Calculated properties

Task: estimate the r²SCAN+SOC result for In₄N₂PSb (space group Pm, No. 6).
Answer: atomic volume 22 Å3/atom

Q: What does r²SCAN give for C₂Mo₂SiTi (space group P6₃/mmc, No. 194)?
A: The atomic volume is 12 Å3/atom.

Task: estimate the r²SCAN result for InScSe₃Zn (space group Cmcm, No. 63) (-1% isotropic strain within the (010) plane).
Answer: atomic volume 25 Å3/atom

Task: estimate the PET-OMAD-S (machine-learned potential) result for P₂PbSi (space group I4̄2d, No. 122).
Answer: atomic volume 22 Å3/atom

Q: What does r²SCAN+rVV10 give for gallium niobate (space group C2/m, No. 12) (+3% isotropic strain within the (010) plane)?
A: The atomic volume is 13 Å3/atom.
Experiment gives unstrained GaNbO4 (C2) a volume of 12.59 Å³/atom (diffraction).

Q: What does r²SCAN+SOC give for Al₃CoPt₂ (space group P4/mmm, No. 123) (uniaxial strain ∥ [110]: +0.75%)?
A: The atomic volume is 13 Å3/atom.

Task: estimate the rigid-ion Morse (force field) result for AlCuO₆Sn₂ (space group R3, No. 146).
Answer: atomic volume 10 Å3/atom

Task: estimate the CHGNet 0.3.0+D3(BJ) (machine-learned potential) result for FeKLu₂O₆ (space group R3̄, No. 148).
Answer: atomic volume 14 Å3/atom

Q: What does MACE-MPA-0+D3(BJ) (machine-learned potential) give for Ga₇InS₂Se₆ (space group P3m1, No. 156)?
A: The atomic volume is 25 Å3/atom.

Q: What does vdW-DF-C09 give for 1T-niobium diselenide?
A: The atomic volume is 21 Å3/atom.
Experiment gives NbSe2 (P-6m2) a volume of 22.24 Å³/atom (diffraction).

Q: What does vdW-DF3-opt2 give for ordered Zn₀.₅Cd₀.₅Se (space group Cmmm, No. 65)?
A: The atomic volume is 27 Å3/atom.

Task: estimate the r²SCAN result for Ti2Cu4Ni2B (space group I4/mmm).
Answer: atomic volume 12 Å3/atom

Q: What does r²SCAN give for AuCl₂HRb₄ (space group P2/m, No. 10)?
A: The atomic volume is 36 Å3/atom.

Q: What does Stillinger-Weber (force field) give for CdZn3Se4 (space group P-4m2) (-0.75% biaxial strain in the (110) plane)?
A: The atomic volume is 24 Å3/atom.

Q: What does GGA-PBEsol give for Mg2Mo3O8 (space group P63mc) (remark: doubtful: the cells may differ in a second way, such as a distortion that only some of them made, so their differences needn't come from the stated change)?
A: The atomic volume is 11 Å3/atom.
Measurements on it find a volume of 10.93 Å³/atom (293 K, diffraction).

Task: estimate the r²SCAN+rVV10 result for Ge2SSe3 (space group C2/m).
Answer: atomic volume 22 Å3/atom